Computed values

Within DFT-r2SCAN, Ba2Pt4AuGe3 (space group No. 115) is found to have a σ_abs/V for a small spherical nanoparticle in water at λ = 400–700 nm of 22 μm²/μm³ and a σ_abs/V for a small spherical nanoparticle in water at λ = 700–1350 nm of 7.2 μm²/μm³.

Ni2In-type EuH2 was studied in DFT-r2SCAN, where its logarithmic derivative of the magnetic moment with respect to volume equals 0.01 and its bulk modulus equals 47.9 GPa. In experiments on EuH2 (Pnma), the bulk modulus is 39.9 GPa (powder, compression in helium).

Within DFT-r2SCAN, GdMg2MnH8 (space group P-3m1) is found to have a magnetization M of 0.58 Bohr magnetons per atom.

MoNiP (space group No. 62) was studied in DFT-r2SCAN, where its Mo 4d PDOS per atom integrated over occupied states equals 5.5, its occupied Mo 4d band centre relative to E_F equals -3.21 eV, its Ni 3d PDOS per atom integrated over occupied states equals 8.8, its occupied Ni 3d band centre relative to E_F equals -2.83 eV, its P 3p PDOS per atom integrated over occupied states equals 3.6 and its occupied P 3p band centre relative to E_F equals -6.00 eV.